Computed values

PbSc₂ZrO₆ (R32, rhombohedral), P = 4 GPa by PBEsol => volume 12.3 Å³/atom
tellurium (Pm3̄m, cubic) by PET-OMat-S (machine-learned potential) => volume 32.9 Å³/atom; vs experiment: Te (P3121): volume 34.00 Å³/atom (diffraction)
Si₃Sn (P4̄m2, tetragonal) by PBEsol => volume 23.2 Å³/atom
zinc-blende TiC (F-43m) by PBEsol => volume 12.9 Å³/atom; vs experiment: TiC (Fm-3m): volume 10.13 Å³/atom (diffraction)
FeSi-type rhodium germanide by SCAN => volume 14.7 Å³/atom; vs experiment: RhGe (Pnma): volume 15.01 Å³/atom (diffraction)
HfPtS₄ (P2/m, monoclinic), ε_biax = +2.4% in the (100) plane by PBE+D3(BJ) => volume 20.3 Å³/atom
TlGa2P3 (I-4m2) by LDA => volume 21.9 Å³/atom
NaMgAs (P4/nmm), -1% uniaxial strain along [100] by r2SCAN => volume 22.7 Å³/atom; vs experiment: unstrained NaMgAs (P4/nmm): volume 23.26 Å³/atom (diffraction)
Hf₂ZrTiSi₄ (Pm, monoclinic), ε_biax = +1.5% in the (100) plane by PBEsol => volume 16.7 Å³/atom
Sn₃GeSe₄ (P4/mmm, tetragonal) by MACE-MPA-0 (machine-learned potential) => volume 26.4 Å³/atom
W₆Mo (R3̄, rhombohedral) by r2SCAN => volume 15.9 Å³/atom
BaNiCr₃O₈ (R3̄m, rhombohedral) by PBE+U => volume 14.7 Å³/atom
potassium hexafluoroarsenate (R3̄, rhombohedral) by LDA => volume 12.2 Å³/atom; vs experiment: volume 14.17 Å³/atom (291 K, diffraction)
Cs2TiCl6 (Fm-3m), at 2 GPa by PET-OMat-S (machine-learned potential) => volume 28.5 Å³/atom; vs experiment: Cs2TiCl6 (Fm-3m) at ambient pressure: volume 29.64 Å³/atom (diffraction)
Ta4WVC6 (P3m1), -2.4% biaxial strain in the (0001) plane by rev-vdW-DF2 => volume 10.3 Å³/atom
tantalum dioxyfluoride (P4₂/mmc, tetragonal), P = 1.5 GPa by PBE => volume 15.3 Å³/atom
TiTaNb₂Ru₄ (Amm2, orthorhombic), P = 2 GPa by r2SCAN => volume 15.3 Å³/atom
Al4P3As (Cm), -1.2% uniaxial strain along [010] by r2SCAN => volume 20.9 Å³/atom
CdMnS2 (Cm) by PBEsol => volume 22.3 Å³/atom
Pb₂LaTaO₆ (Pmm2, orthorhombic) by SevenNet-0 (machine-learned potential) => volume 18.1 Å³/atom
elpasolite Cs₂KInF₆ (Fm3̄m, cubic) by PBE => volume 21.1 Å³/atom
SiGe (R3̄m, rhombohedral) by PBE => volume 22.1 Å³/atom
beta-germanium nitride (P6₃/m, hexagonal), ε_biax = -0.5% in the (0001) plane by SevenNet-0 (machine-learned potential) => volume 12.6 Å³/atom
Al₄PAs₂Sb (Amm2, orthorhombic) by PBEsol => volume 23.7 Å³/atom